Relaxed structures from a DFT study of α-Ga2O3 (R-3c) with Al on 1.56% of the Ga sites (6.5×10²⁰ cm⁻³); periodic array of neutral dopants, at the undoped r2SCAN lattice

They can include metastable forms, forms that only their symmetry keeps from distorting, and reference structures, such as a clean host or a free molecule. Many lattices were held, and may come from another functional.

A doped cell (1 Al, 63 Ga and 96 O atoms), relaxed in r2SCAN on the undoped crystal's lattice:
160
Lattice="9.971 5.7568 4.4812 -9.971 5.7568 4.4812 0 -11.5135 4.4812" pbc="T T T"
O 0.758 -1.568 1.12
O -1.738 0.13 1.122
O 0.982 1.44 1.12
Ga 0 0 1.945
Ga -0.001 -2.879 2.538
Ga -2.495 1.436 2.539
Ga 2.492 1.438 2.534
O -0.756 -7.324 3.361
O -0.983 -4.316 3.362
O 1.737 -3.01 3.361
O -0.758 -1.31 3.361
O -3.475 -0.007 3.37
O 1.512 0 3.36
O -5.742 1.307 3.362
O -0.757 1.309 3.363
O 4.23 1.31 3.358
O -3.25 3.007 3.361
O 1.737 3.007 3.36
O -0.982 4.318 3.362
Ga -0.002 -5.753 4.184
Ga -2.497 -1.448 4.191
Ga 2.492 -1.44 4.186
Ga -4.988 2.874 4.184
Ga 0 2.878 4.187
Ga 4.986 2.878 4.186
Ga 0 -8.635 4.777
Ga -2.518 -4.313 4.791
Ga 2.494 -4.321 4.775
Ga -4.976 -0.024 4.791
Ga -0.005 -0.002 4.777
Ga 4.985 0.001 4.777
Ga -7.476 4.32 4.775
Ga -2.493 4.318 4.777
Ga 2.493 4.317 4.777
Ga 7.478 4.317 4.777
O -1.737 -8.764 5.603
O -4.229 -7.053 5.599
O 0.753 -7.065 5.602
O -1.519 -5.752 5.603
O 3.476 -5.764 5.593
O -4.26 -4.384 5.622
O 0.757 -4.447 5.601
O 5.741 -4.449 5.601
O -6.652 -2.753 5.622
O 3.249 -2.75 5.601
O -1.736 -2.749 5.6
O -4.044 -1.497 5.622
O 0.979 -1.439 5.601
O 5.967 -1.438 5.603
O -6.722 -0.129 5.6
O -1.748 -0.136 5.599
O 3.249 -0.131 5.6
O 8.236 -0.13 5.604
O -9.215 1.567 5.601
O -4.23 1.56 5.603
O 0.755 1.567 5.604
O 5.744 1.569 5.601
O -6.498 2.879 5.601
O -1.512 2.878 5.603
O 3.472 2.877 5.601
O 8.46 2.879 5.6
O -4.229 4.184 5.602
O 0.757 4.186 5.603
O 5.741 4.19 5.601
O -6.717 5.892 5.593
O -1.738 5.887 5.601
O 3.248 5.887 5.6
O 0.979 7.197 5.601
O 5.965 7.198 5.604
Ga -2.494 -7.195 6.427
Ga 2.49 -7.195 6.427
Ga -0.001 -2.877 6.426
Ga 4.985 -2.878 6.426
Ga -7.479 1.438 6.426
Ga -2.493 1.438 6.427
Ga 2.493 1.436 6.43
Ga 7.481 1.441 6.43
Ga -4.984 5.754 6.427
Ga 0 5.757 6.426
Ga 4.983 5.758 6.43
Al -4.986 -2.878 6.483
Ga -0.003 -5.755 7.017
Ga 4.985 -5.756 7.015
Ga -4.987 -5.741 7.011
Ga -7.464 -1.446 7.011
Ga -2.506 -1.448 7.011
Ga 2.493 -1.438 7.019
Ga 7.477 -1.436 7.021
Ga -4.985 2.875 7.017
Ga 0.004 2.878 7.021
Ga 4.986 2.878 7.019
Ga -2.492 7.196 7.015
Ga 2.494 7.196 7.019
O -5.963 -7.189 7.841
O 4.005 -7.197 7.839
O -8.231 -5.883 7.841
O -3.253 -5.884 7.84
O 1.736 -5.886 7.841
O 6.722 -5.886 7.841
O -5.74 -4.154 7.808
O -0.761 -4.187 7.841
O 4.229 -4.188 7.841
O 9.216 -4.187 7.843
O -8.455 -2.876 7.84
O -3.504 -2.894 7.808
O 1.51 -2.878 7.842
O 6.498 -2.877 7.844
O -5.713 -1.587 7.808
O -0.763 -1.569 7.841
O 4.23 -1.567 7.843
O -8.23 0.124 7.841
O -3.249 0.125 7.84
O 1.739 0.131 7.843
O -5.965 1.434 7.841
O -0.979 1.439 7.842
O 4.004 1.439 7.838
O -3.249 2.748 7.843
O 6.723 2.748 7.838
O -5.742 4.446 7.841
O -0.755 4.447 7.844
O 4.23 4.448 7.838
O -3.473 5.757 7.841
O 1.513 5.755 7.843
O -0.756 7.067 7.841
O -3.25 8.765 7.839
O 1.738 8.766 7.842
O 6.717 0.134 7.852
O 1.743 2.751 7.852
Ga -7.471 -4.313 8.66
Ga -2.501 -4.313 8.66
Ga 2.492 -4.317 8.667
Ga 7.478 -4.317 8.668
Ga -4.985 -0.009 8.66
Ga 0.005 0 8.665
Ga 4.98 0.008 8.672
Ga -2.492 4.318 8.668
Ga 2.502 4.319 8.672
Ga 0.001 8.635 8.667
Ga -4.986 -2.878 9.264
Ga -0.003 -2.878 9.256
Ga 4.986 -2.873 9.259
Ga -2.492 1.439 9.259
Ga 2.509 1.459 9.272
Ga 0.004 5.754 9.259
O -4.008 -4.319 10.077
O -6.722 -3.004 10.077
O -1.744 -3.006 10.074
O 3.25 -3.007 10.082
O -4.226 -1.312 10.077
O 0.756 -1.31 10.083
O -1.509 0.002 10.083
O 3.473 0 10.081
O 0.764 1.313 10.084
O -1.736 3.008 10.084
O 0.992 4.311 10.08
Ga -2.491 -1.437 10.908
Ga 2.494 -1.439 10.907
Ga 0.001 2.879 10.908
Ga 0.003 0.002 11.498
O -0.98 -1.439 12.322
